DFT results

formula  space group  system  functional  calculated lowest direct band-gap energy E_dir [eV]  experiment
MgTi2O5 (magnesium dititanate)  Cmcm, No. 63  -  B3LYP  4.822  band gap 3.4 eV (pseudobrookite)
As1 B5 N2 P2  R3m, No. 160  -  optB88-vdW  0.649  -
RbIBr2 (rubidium dibromoiodide)  P6_3/mmc, No. 194  cell parameters taken from KIBr2  DD-RSH-CAM  4.582  -
alpha-krypton difluoride  I4/mmm, No. 139  at 4 gigapascals  rVV10  2.629  -
Sr3Ga2O6  I4/mmm  -  r2SCANh  3.367  -
BeCdZn2Te4  Cm  -  r2SCAN meta-GGA  1.866  -
AgCuIn2Te4  I-42m  -  B3LYP  0.789  -
Hf1 Pt1 S8 Sn2  C2/m, No. 12  -  DD-r2SCANH+SOC  1.915  -
SrYScTe4  P2/m  +0.8% biaxial strain in the (001) plane  QSGW  1.679  -
alpha-tin monoselenide  Pnma, No. 62  -  DFT-LDA  0.846  smallest direct gap 1.06 eV (orthorhombic layered, single crystal, 300 K, spectroscopic ellipsometry)
ordered Si0.5Ge0.5  P2_1, No. 4  -3% uniaxial strain parallel to [100]  DD-r2SCANH  1.262  -
orthorhombic tungsten(VI) oxide  Pbcn, No. 60  -  GGA-PBEsol  1.396  WO3 (P21/c): smallest direct gap 3.5 eV (direct optical gap, photoelectrochemical)